Formula  Symmetry  Case  Functional  Cell volume per atom [Å³ per atom]  experimental value
orthorhombic GdY3V4O16  No. 21  -  PBE+U  13.9  -
monoclinic KYCd2Cl8  No. 8  -  DFT (PBEsol)  27.1  -
Pd2GeSi  Pmn21  +1% biaxial strain in the (100) plane  PET-OMat-S (machine-learned potential)  15.9  -
AlGa2Sb3  Imm2  at 8 GPa  PET-OMat-S (machine-learned potential)  26.4  -
trigonal SnSi3Ge4  No. 156  +1.2% (0001) biaxial strain  GFN1-xTB (tight binding)  24.7  -
trigonal MgZn3O4  No. 156  -  SevenNet-0 (machine-learned potential)  12.4  -
monoclinic In4Sn  No. 12  +0.75% (001) biaxial strain  DFT (PBE)  27.5  -
TiNbRu4Al2  P4/mmm  -  AM05  14.0  -
β-FeB  Pnma  +0.75% uniaxial strain along [010]  CHGNet 0.3.0 (machine-learned potential)  8.0  unstrained FeB (Pnma): volume 8.23 Å³/atom (300 K, diffraction)
tetragonal Ga3P2As  No. 119  -  revPBE  22.6  -
villiaumite (sodium fluoride)  -  -  PET-OMAD-S (machine-learned potential)  12.5  volume 12.44 Å³/atom (303 K, diffraction)
rhombohedral CdSn3S4  No. 166  -  DFT (PBE)  23.9  -
orthorhombic Zn3O2S  No. 44  -  DFT-LDA  13.5  -
monoclinic TiTaNbO6  No. 12  -  SevenNet-0 (machine-learned potential)  11.8  -
cubic BaSrHf2O6  No. 225  -  MACE-MPA-0+D3(BJ) (machine-learned potential)  14.3  -
hexagonal boron arsenide (BAs)  No. 194  -  DFT-LDA  17.7  BAs (F-43m): volume 13.63 Å³/atom (diffraction)
tetragonal ZnSbBiS  No. 129  3 GPa  DFT-LDA  21.9  -
RbMnSb  P4/nmm  +1.5% biaxial strain in the (001) plane  DFT (PBEsol)  30.1  unstrained RbMnSb (P4/nmm): volume 31.60 Å³/atom (diffraction)
rhombohedral Mg2HgZnTe4  No. 160  -  DFT (PBE)  33.8  -
willemite-II silicon nitride  No. 220  -1% (111) biaxial strain  DFT (PBE)  9.6  unstrained Si3N4 (P63/m): volume 10.39 Å³/atom (200 K, diffraction)
orthorhombic Ag3Cu4Al5  No. 35  -  EAM (force field)  15.8  -
monoclinic Ge2Bi2Te5  No. 8  -1% (010) biaxial strain  DFT (PBEsol)  30.7  -
orthorhombic TaCuAl  No. 38  4 GPa  r2SCAN meta-GGA  14.1  -
beta′-NbRu  -  uniaxially strained by -1.2% along [110]  DFT (PBE)  15.9  unstrained NbRu (P4/mmm): volume 15.88 Å³/atom (diffraction)